| compound | space group | system | functional | remark | result | observed |
|---|---|---|---|---|---|---|
| rhombohedral C₆HfSi₅ | No. 146 | - | rMS-RPBEl | - | theoretical E_gap 1.5 eV | - |
| cubic InPd₂ | No. 227 | - | LDA | - | E_form -0.2 eV/atom | InPd2 (Pnma): formation enthalpy = -181.2 kJ/mol (powder, 320 K, liquid-tin solution calorimetry) |
| Sc2Te3 | R-3c | - | PET-OMAD-S (machine-learned potential) | - | G_VRH 24.21 GPa; Young's modulus E in the Hill approximation 61.77 GPa; C11 69.81 GPa; C12 25.90 GPa; C13 36.34 GPa; C33 80.87 GPa | - |
| monoclinic Ba₂BiO₆Sb | - | - | PBEsol | - | theoretical density 7.491 g/cm³; mean NN distance 2.173 Å; lattice parameter a 10.41 Å; lattice constant b 6.013 Å; cell length c 6.083 Å; lattice parameter β (conventional cell) 125.3 deg | - |
| Au3Zn2Al | Cmmm | at 2.5 GPa | PBEsol | without LO-TO splitting | highest-frequency Γ mode without LO–TO splitting 265 1/cm | - |
| monoclinic Br₆CsIn₂Rb | No. 8 | - | r2SCAN | - | lowest Γ-point phonon frequency excluding acoustic modes (imaginary reported as negative) 25.44 1/cm; average high-frequency dielectric constant 2.850; direction-averaged n(0) 1.688 | - |
| orthorhombic AsCa₂ClS₂Zn₂ | No. 44 | - | PBEsol | - | E_form -1.1 eV/atom | - |
| tetragonal AsKMg | No. 129 | - | evGW0@PBEsol | - | theoretical E_gap 2.2 eV | - |
| orthorhombic AlAsB₃P₃ | No. 38 | - | r2SCAN | - | theoretical E_gap 0.2 eV | - |
| Pb2CdSn2S5 | R-3m | - | TASK | - | orientationally averaged effective hole mass (harmonic average) 0.254 m₀ | - |
| monoclinic CrPt₆V₂W₃ | No. 12 | - | PET-OMat-S (machine-learned potential) | not the ground state | compression modulus 235 GPa | - |
| monoclinic BiIn₄S₁₂Sb₃ | No. 6 | - | PBEsol | - | compression modulus 36 GPa | - |